Computed values

compound  symmetry  theory  volume [Å³ per atom]  observed
defect chalcopyrite CdGa₂Te₄  -  DFT (PBE)  33.9  volume = 31.32 Å³/atom (diffraction)
tetragonal Hf₃TaC₄  P4/mmm, no. 123  PET-MAD-S 1.6 (machine-learned potential)  12.1  -